First-principles data

We ran r²SCAN on LiMnP in P4/nmm and found that its volume is 16 Å³/atom. When BaNiC in P2_1/m is calculated with r²SCAN, the volume is 24 Å³/atom. When Lu2CuO4 in I4/mmm is calculated with r²SCAN+U, the modulus of elasticity in shear is 63 GPa and the modulus of elasticity in tension is 168 GPa. When LiSc2O3 in C2/m is calculated with r²SCAN, the net magnetic moment μ is 0.0 μB per atom. When Mg3MnVO5 in Cm is calculated with r²SCAN+U, the formation energy is -2.6 eV atom⁻¹. When MnGa in Pmma is calculated with r²SCAN, the maximum local moment m_max is 3.49 μ_B, the spontaneous magnetization is 0.00 T, the magnitude of the spin polarisation P at the Fermi energy is 0.00 % and the energy of the lowest non-ferromagnetic order relative to the ferromagnetic state is -75 meV per magnetic atom. Measurements on MnGa (L1_0, P4/mmm) find a saturation magnetisation of 0.78 T. When Bi2O3 in P4_2/m is calculated with DD-r²SCANH with spin-orbit coupling, the smallest vertical gap relative to the band gap E_g, both from DD-r2SCANH is 0.74 eV. We ran r²SCAN on SrCuScF6 in P2_1 and found that its calculated density is 4.19 g/cc, its decomposition energy (negative if stable) is 100 meV per atom and its atomization energy per atom is 5.19 eV atom⁻¹. When BiSbSe4 in I41/acd is calculated with r²SCAN+rVV10, the volume is 30 Å³/atom. We ran r²SCAN on Nb2MoO6 in P4_2nm and found that its formation energy is -2.6 eV atom⁻¹. When Fe21Al8O40 in P1 is calculated with r²SCAN+U, the calculated density is 4.64 g/cc and the decomposition energy (negative if stable) is 61 meV per atom. We ran r²SCAN+rVV10 on Fe3CoRh2 in P-3m1 and found that its maximum local moment m_max is 3.32 μ_B, its spontaneous magnetization is 2.08 T, its magnitude of the spin polarisation P at the Fermi energy is 61 % and its energy of the lowest non-ferromagnetic order relative to the ferromagnetic state is 142 meV per magnetic atom. When ZrSi2N4 in Pbca is calculated with r²SCAN, the calculated lowest direct bandgap is 2.85 eV. When ThMn2Si2 in I4/mmm is calculated with r²SCAN, the modulus of elasticity in shear is 78 GPa and the modulus of elasticity in tension is 189 GPa. When the (1 0 1) face of HgIn2SnAs4 in I-42m is calculated with r²SCAN+rVV10, the surface energy γ is 0.7 J/m2. We ran r²SCAN on Ga3AlO3 in C2/m and found that its volume is 13 Å³/atom. We ran r²SCAN on Ca5Ni9 in R3m and found that its formation energy is -0.1 eV atom⁻¹. We ran r²SCAN+rVV10 on TeO2 in P2_12_12_1 and found that its formation energy is -1.1 eV atom⁻¹. Measurements on TeO2 (P43212) find a formation enthalpy of -322.7 kJ/mol (298.15 K). We ran r²SCAN on the (1 1 0) face of ordered Be2GaGe1.5Si0.5N5 in C2 (remark: may be polar) and found that its surface energy γ is 3.4 J/m2. We ran r²SCAN+rVV10 on Pd2HfTaSe6 in P-1 and found that its calculated density is 7.68 g/cc, its decomposition energy (negative if stable) is 47 meV per atom, its atomization energy per atom is 4.89 eV atom⁻¹ and its N(E_F) is 0.09 per eV per atom. We ran r²SCAN on Ni4Pt3 in R-3m and found that its formation energy is -0.1 eV atom⁻¹. We ran r²SCAN on Ti4N in Cmce and found that its net magnetic moment μ is 0.0 μB per atom. We ran HSE on BaFe2O4 in P6_322 and found that its volume is 16 Å³/atom. In experiments on BaFe2O4 (Cmc21), the volume is 15.47 Å³/atom (diffraction). When In2MoO5 in Cc is calculated with r²SCAN+U, the calculated density is 6.59 g/cc and the decomposition energy (negative if stable) is 92 meV per atom.